Computed values

dimagnesium plumbide in Fm3̄m, No. 225 by RPBE => compressional wave velocity v_p 3.50 km s⁻¹, shear sound velocity 2.08 km s⁻¹, Debye temperature θ_D 223 K [lab value: Debye temperature = 244 K]
cubic iron monogermanide by revPBE => compressional wave velocity v_p 5.52 km s⁻¹, shear sound velocity 3.07 km s⁻¹, Debye temperature θ_D 433 K [lab value: Debye temperature = 390 K (cubic B20, single crystal, calorimetric, low-temperature specific heat)]
Nd2Zr2O7 in Fd-3m by vdW-DF2 => compressional wave velocity v_p 6.67 km s⁻¹, shear sound velocity 3.77 km s⁻¹, Debye temperature θ_D 507 K [lab value: Debye temperature = 514 K (pyrochlore, powder, calorimetric, heat capacity)]
chalcopyrite zinc germanium diarsenide by AM05 => compressional wave velocity v_p 4.76 km s⁻¹, shear sound velocity 2.77 km s⁻¹, Debye temperature θ_D 321 K [lab value: transverse speed of sound = 2.73 km/s, Debye temperature = 263 K (from elastic constants)]
rutile MnF2 in P42/mnm by rev-vdW-DF2 => compressional wave velocity v_p 5.67 km s⁻¹, shear sound velocity 2.62 km s⁻¹, Debye temperature θ_D 361 K [lab value: longitudinal speed of sound = 5.738 km/s (rutile, 298 K, isotropic Hill average from single-crystal elastic constants, resonance), transverse speed of sound = 2.804 km/s (rutile, 298 K, isotropic Hill average from single-crystal elastic constants, resonance), Debye temperature = 393 K (from elastic constants)]
cadmium tin diphosphide chalcopyrite by revPBE => compressional wave velocity v_p 4.47 km s⁻¹, shear sound velocity 2.50 km s⁻¹, Debye temperature θ_D 274 K [lab value: Debye temperature = 264 K (chalcopyrite)]
alpha-bismuth trioxide by revPBE => compressional wave velocity v_p 2.57 km s⁻¹, shear sound velocity 1.60 km s⁻¹, Debye temperature θ_D 193 K [lab value: Debye temperature = 316 K (α)]
fcc caesium by vdW-DF3-opt2 => compressional wave velocity v_p 1.26 km s⁻¹, shear sound velocity 0.609 km s⁻¹, Debye temperature θ_D 41.1 K [lab value: Cs (Im-3m): transverse speed of sound = 590 m/s (at 12 MHz), Debye temperature = 40 K (0 K); Cs (bcc, Im-3m): longitudinal speed of sound = 1090 m/s, or 1.09 km/s (293 K)]
CeNi2Al3 in P6/mmm by r2SCAN+rVV10 => compressional wave velocity v_p 6.19 km s⁻¹, shear sound velocity 3.69 km s⁻¹, Debye temperature θ_D 483 K
SrAuSi3 in I4mm by r2SCAN+D4 => compressional wave velocity v_p 4.95 km s⁻¹, shear sound velocity 2.74 km s⁻¹, Debye temperature θ_D 338 K [lab value: Debye temperature = 410 K (BaNiSn3 type, polycrystal, calorimetric, specific heat)]
caesium thiocyanate in Pnma, No. 62 by vdW-DF3-opt2 => compressional wave velocity v_p 2.75 km s⁻¹, shear sound velocity 1.35 km s⁻¹, Debye temperature θ_D 148 K [lab value: Debye temperature = 132 K (from elastic constants, from room-temperature ultrasonic elastic constants)]
rocksalt silver(I) bromide in Fm3̄m, No. 225 by r2SCAN => compressional wave velocity v_p 3.02 km s⁻¹, shear sound velocity 1.25 km s⁻¹, Debye temperature θ_D 145 K [lab value: longitudinal speed of sound = 3.06 km/s (low temperature, LA phonon velocity near zone centre), Debye temperature = 144 K (298 K, calorimetric, fitted to room-temperature data)]
body-centered cubic vanadium metal by PBEsol => compressional wave velocity v_p 6.14 km s⁻¹, shear sound velocity 2.35 km s⁻¹, Debye temperature θ_D 328 K [lab value: longitudinal speed of sound = 6 km/s (polycrystal, 293 K), transverse speed of sound = 2.78 km/s (polycrystal, 293 K), Debye temperature = 380 K (low-temperature value)]
cubic cadmium(II) sulfide in F4̄3m, No. 216 by BEEF-vdW => compressional wave velocity v_p 3.98 km s⁻¹, shear sound velocity 1.90 km s⁻¹, Debye temperature θ_D 210 K [lab value: CdS (P63mc): longitudinal speed of sound = 4.25 km/s (single crystal, low temperature, resonant Brillouin scattering); CdS (hexagonal, point group 6mm, P63mc): transverse speed of sound = 1800 m/s (single crystal, shear mode); CdS (wurtzite, P63mc): Debye temperature = 219 K (0 K)]
L12 Cu₃Au by revPBE => compressional wave velocity v_p 4.00 km s⁻¹, shear sound velocity 1.91 km s⁻¹, Debye temperature θ_D 263 K [lab value: Debye temperature = 285 K (calorimetric, ordered)]
EuZn₂P₂ in P3̄m1, No. 164 by revPBE => compressional wave velocity v_p 4.52 km s⁻¹, shear sound velocity 2.69 km s⁻¹, Debye temperature θ_D 323 K
Ir3Ge7-type trimolybdenum heptaantimonide by optB88-vdW => compressional wave velocity v_p 4.57 km s⁻¹, shear sound velocity 2.48 km s⁻¹, Debye temperature θ_D 290 K [lab value: Debye temperature = 283 K (polycrystal, calorimetric, relaxation calorimetry)]
CsCl-type GdRh by revPBE => compressional wave velocity v_p 3.65 km s⁻¹, shear sound velocity 1.69 km s⁻¹, Debye temperature θ_D 205 K [lab value: Debye temperature = 198 K (CsCl type, polycrystal, calorimetric, heat pulse calorimetry)]
ytterbium in Fm3̄m, No. 225 by r2SCAN => compressional wave velocity v_p 2.11 km s⁻¹ [lab value: Yb (fcc, Fm-3m): longitudinal speed of sound = 1.82 km/s]
SmPd2Al3 in P6/mmm by OFR2 => compressional wave velocity v_p 5.49 km s⁻¹, shear sound velocity 3.07 km s⁻¹, Debye temperature θ_D 391 K
TiRh in P4/mmm, No. 123 by PBEsol => compressional wave velocity v_p 5.74 km s⁻¹, shear sound velocity 2.54 km s⁻¹, Debye temperature θ_D 350 K [lab value: TiRh (phase not stated): Debye temperature = 383 K (calorimetric)]
rocksalt magnesia by r2SCAN+D4 => compressional wave velocity v_p 9.87 km s⁻¹, shear sound velocity 6.17 km s⁻¹, Debye temperature θ_D 962 K [lab value: longitudinal speed of sound = 9.57 km/s, transverse speed of sound = 6.041 km/s, Debye temperature = 946 K (limit as T approaches 0 K)]
alpha-Zr in P63/mmc by RPBE => compressional wave velocity v_p 4.67 km s⁻¹, shear sound velocity 2.40 km s⁻¹, Debye temperature θ_D 276 K [lab value: longitudinal speed of sound = 4.695 km/s (polycrystal, 298 K, ultrasonic), transverse speed of sound = 2.3 km/s, Debye temperature = 291 K (α (hcp))]
hcp thulium by r2SCAN => compressional wave velocity v_p 3.14 km s⁻¹ [lab value: longitudinal speed of sound = 3.009 km/s (293 K)]
alunite (KAl₃(SO₄)₂(OH)₆) by r2SCAN => compressional wave velocity v_p 6.93 km s⁻¹, shear sound velocity 4.33 km s⁻¹, Debye temperature θ_D 659 K
α-tin(II) sulfide by PBE+D3 => compressional wave velocity v_p 3.62 km s⁻¹, shear sound velocity 2.14 km s⁻¹, Debye temperature θ_D 241 K [lab value: longitudinal speed of sound = 3715 m/s (ultrasonic pulse echo), transverse speed of sound = 1701 m/s (ultrasonic pulse echo), Debye temperature = 190 K (effective lattice temperature seen by Sn, high-temperature region, 119Sn Mössbauer recoil-free fraction)]
PrNi₅ in P6/mmm, No. 191 by RPBE => compressional wave velocity v_p 5.01 km s⁻¹, shear sound velocity 2.68 km s⁻¹, Debye temperature θ_D 363 K [lab value: Debye temperature = 230 K (hexagonal)]
cubic cobalt diselenide in Pa3̄, No. 205 by r2SCAN+D3 => compressional wave velocity v_p 4.92 km s⁻¹, shear sound velocity 2.91 km s⁻¹, Debye temperature θ_D 376 K [lab value: Debye temperature = 345 K (calorimetric, low-temperature specific heat)]
antimonselite (antimony(III) selenide) by r2SCAN+D3 => compressional wave velocity v_p 2.78 km s⁻¹, shear sound velocity 1.56 km s⁻¹, Debye temperature θ_D 165 K [lab value: Debye temperature = 177.1 K (calorimetric, PPMS relaxation calorimetry)]
A15 V₃Ir by r2SCAN+D3 => compressional wave velocity v_p 6.46 km s⁻¹, shear sound velocity 3.59 km s⁻¹, Debye temperature θ_D 501 K [lab value: Debye temperature = 445 K (A15)]
joegoldsteinite (manganese thiochromite) by BEEF-vdW => compressional wave velocity v_p 5.77 km s⁻¹, shear sound velocity 3.03 km s⁻¹, Debye temperature θ_D 378 K
1T-nickel ditelluride by BEEF-vdW => compressional wave velocity v_p 3.02 km s⁻¹, shear sound velocity 1.59 km s⁻¹, Debye temperature θ_D 170 K